Benchmark for La5C2Cl9 (P-1)

Volume: calculated: r2SCAN meta-GGA 24.97 Å³/atom | measured: 24.48 Å³/atom (diffraction)